First-principles data

When Ga on the N site in zincblende gallium nitride is calculated with HSE06 (remark: further charges may be stable), the (0/-) thermodynamic transition level below the conduction band edge is 0.12 eV.

When Pd3PtZn [C2/c] is calculated with r²SCAN, the electric field gradient V$_{zz}$ at Pt is -4.58 ×10²¹ V/m² and the quadrupole asymmetry parameter for platinum is 0.34.

Experiment gives LiAlSiO4 (R3) a refractive index of 1.572 (for visible light polarised in the basal plane) and a refractive index of 1.586 (for visible light polarised along c). We ran r²SCAN on alpha-eucryptite (LiAlSiO$_{4}$) and found that its ordinary index of refraction n$_{o}$ (E ⊥ c) is 1.576 and its n (E ∥ c) is 1.589.

We ran r²SCAN on the 193Ir nuclear gamma resonance (NGR) spectrum of Ca$_{2}$IrGa$_{6}$ [C2/m, no. 12] and found that its quadrupole splitting ΔE$_{Q}$ of Ir is 0.54 mm/s, its electric field gradient V$_{zz}$ at Ir is 3.04 ×10²¹ V/m² and its quadrupole asymmetry parameter for iridium is 0.96.

We ran r²SCAN on TiVS$_{2}$ [Pmma, no. 51] and found that its Néel point is 511 K, its θ$_{CW}$ is -283 K and its smallest spin wave velocity is 27 km s⁻¹.

When BaSr$_{3}$Ir [P2$_{1}$, no. 4] is calculated with r2SCAN+rVV10, the Ir NQCC (absolute value) is 171 MHz and the maximum iridium nuclear quadrupole resonance (NQR) frequency is 91.8 MHz.

We ran r²SCAN on alpha-quartz germanium dioxide and found that its one-dimensional r.m.s. amplitude of vibration of germanium atoms at 298 K is 0.080 Å and its one-dimensional r.m.s. amplitude of vibration of oxygen atoms at 298 K is 0.107 Å.

We ran r²SCAN on CaIr$_{2}$Al$_{5}$ [Immm, no. 71] and found that its electric field gradient V$_{zz}$ at Ir is 16.8 ×10²¹ V/m² and its quadrupole asymmetry parameter for iridium is 0.29.

When Ga$_{2}$S$_{3}$ (gallium(III) sulfide) [Cm, no. 8] is calculated with r2SCAN+rVV10 and r2SCAN, the hole effective mass including the polaron correction is 2.9 m0.

When CuAlHfS$_{4}$ [Imma, no. 74] is calculated with HSE06 + spin-orbit coupling, the undoped thermopower at 600 K with ∇T along a is -480 μV K⁻¹, the undoped thermopower at 900 K with ∇T along a is -314 μV K⁻¹, the thermoelectric power of the undoped crystal parallel to the b axis at 600 K is -307 μV K⁻¹, the thermoelectric power of the undoped crystal parallel to the b axis at 900 K is -196 μV K⁻¹, the Seebeck coefficient S$_{c}$ of the undoped material at 600 K is 9 μV K⁻¹ and the Seebeck coefficient S$_{c}$ of the undoped material at 900 K is 89 μV K⁻¹.

When Pt(NO$_{3}$)$_{2}$ (platinum(II) nitrate) [P2$_{1}$/c, no. 14] (at T = 300 K) is calculated with r2SCAN+rVV10, the median mean free path of heat carriers is 26 nm and the τ$_{median}$ of heat-conducting phonons is 11 ps.

When W vacancy in Mg3WO6 [R-3] (site 3b at 0 0 0.5) is calculated with r2SCAN with HSE06 band edges, the unpaired-spin count for q = +2 is 2 and the unpaired-spin count for q = 0 is 2.

When Mn$_{3}$O$_{4}$F$_{2}$ [P2$_{1}$/c, no. 14] is calculated with r2SCAN+U, the density of states at the Fermi energy is 0.05 per eV per atom and the Sommerfeld parameter γ from the bare DOS at E$_{F}$ is 1.08 mJ/(mol K²).

When TaNiRhIr [Pmmm, no. 47] is calculated with r²SCAN, the electric field gradient V$_{zz}$ at Ir is 12.1 ×10²¹ V/m² and the quadrupole asymmetry parameter for iridium is 0.42.

When WO$_{2}$ (tungsten dioxide) [P4$_{2}$/mnm, no. 136] is calculated with r²SCAN, the mean-field critical temperature is 528 K and the θ$_{CW}$ is 525 K.

When CaAu2SnSe4 [I222] is calculated with r2SCAN+rVV10, the electric field gradient V$_{zz}$ at Au is -44.2 ×10²¹ V/m² and the quadrupole asymmetry parameter for gold is 0.02.